Simulation summary

DFT-PBEsol gives orthorhombic Al$_{2}$Ga$_{2}$Ba (Imm2, orthorhombic) a density of 4.892 g/cm³, a mean distance to the nearest neighbour of 2.802 Å, a lattice constant a of 4.504 Å, a lattice constant b of 4.540 Å, a lattice constant c of 10.98 Å and a mean distance from the Ba site to its 16 nearest neighbours of 3.505 Å.
DFT (r2SCAN) predicts that cubic CuLi$_{2}$Sb (F$\bar{4}$3m, cubic) (+2% biaxial strain in the (001) plane) has a volume of 16.0 Å³/atom.
DFT-PBEsol predicts that Mn3Ni (Pm-3m) (remark: doubtful) has a density of 9.049 g/cm³, a mean distance to the nearest neighbour of 2.439 Å, a lattice constant a of 3.449 Å and a mean distance from the Mn site to its 12 nearest neighbours of 2.439 Å.
PET-OMat-S (machine-learned potential) predicts that monoclinic Al$_{3}$Cu$_{2}$Ag (P2/m, monoclinic) (+2.25% shear strain between [100] and [010]) has an energy relative to the unstrained cell of 0.833 meV/atom and a shear stress of 0.826 GPa.
DFT-PBEsol predicts that orthorhombic Zr$_{2}$SrBaO$_{6}$ (Amm2, orthorhombic) (+3% biaxial strain in the (010) plane) has a volume of 15.0 Å³/atom.
DFT-PBE predicts that orthorhombic MoW$_{3}$O$_{12}$ (Pmm2, orthorhombic) (+0.8% uniaxial strain along [010]) has a longest distance from O to its first shell of neighbours of 1.916 Å and a mean transverse strain of -0.313 %.
PET-OMAD-S (machine-learned potential) gives cubic AgI (F$\bar{4}$3m, cubic) (+1.5% biaxial strain in the (001) plane) an energy relative to the unstrained cell of 0.673 meV/atom and a mean in-plane stress, positive in tension of 0.218 GPa.
rev-vdW-DF2 gives rhombohedral GeSb$_{2}$S$_{2}$Te$_{2}$ (R3m, rhombohedral) (+3% biaxial strain in the (0001) plane, other dimensions held) a mean distance to the nearest neighbour of 2.870 Å, a shortest distance from Te to its first shell of neighbours of 2.991 Å and a longest distance from Te to its first shell of neighbours of 3.384 Å.
DFT-PBE predicts that rhombohedral AuGaIn$_{2}$Sb$_{4}$ (R3m, rhombohedral) has a formation energy of -0.03 eV/atom.
DFT-PBEsol gives wurtzite AlAs (P6$_{3}$mc, hexagonal) a theoretical band gap of 1.62 eV. Experiment gives AlAs (F-43m) a band gap of 2.16 eV.
MACE-MPA-0 (machine-learned potential) predicts that monoclinic K$_{2}$O$_{6}$IBr (Cm, monoclinic) has a shear modulus (Hill average) of 10.26 GPa, a Young's modulus (Hill average) of 25.58 GPa, a Poisson's ratio (Hill average) of 0.247, a longitudinal speed of sound in a polycrystal of 3.058 km/s, a transverse speed of sound in a polycrystal of 1.773 km/s and an elastic Debye temperature of 218.1 K.
GW (G₀W₀@PBEsol) predicts that trigonal PbSiC$_{2}$ (P3m1, trigonal) (-2% biaxial strain in the (0001) plane) has a theoretical smallest direct gap of 1.002 eV.